Computed values

rock-salt LaS (space group Fm-3m) by PBEsol, at 300 K with vibrations, on the crystal relaxed again in that -> atomic volume 24.7 Å³/atom [lab value: volume 25.08 Å³/atom (diffraction)]
TmPt₃ (space group #221) by DFT-HSE06 -> E_form -1.19 eV per atom [lab value: formation enthalpy -364.4 kJ/mol, or -0.9442 eV/atom (powder, direct synthesis calorimetry)]
MoBr₃ (space group #59) by r2SCAN+D4 (remark: in its own antiferromagnetic order) -> magnetic moment 0.00 Bohr magnetons per atom
L21 Ni₂NbAl by PET-OMat (a learned potential that was trained on PBE), at its own relaxed structure and not DFT's -> E_form -0.43 eV per atom
aragonite CaCO₃ (space group #62), on the r2SCAN structure by r2SCAN with independent particles and r2SCAN's gap, at 589 nm -> refractive index (RI) 1.74, optical anisotropy Δn 0.212 [lab value: refractive index 1.63 (aragonite, at 589 nm, average over directions), size of the birefringence 0.155 (aragonite, at 589 nm, gamma minus alpha)]
monoclinic Ga2S3 (space group Cc) by HSEsol -> calculated smallest direct gap 2.95 eV [lab value: band gap 3.2 eV]
RbY(TeO₃)₂ (space group #62), on the r2SCAN structure by GLLB-SC -> calculated band gap 5.21 eV
fcc Ni by vdW-DF2 -> magnetic moment 0.62 Bohr magnetons per atom [lab value: saturation moment per atom 0.6 μB (fcc)]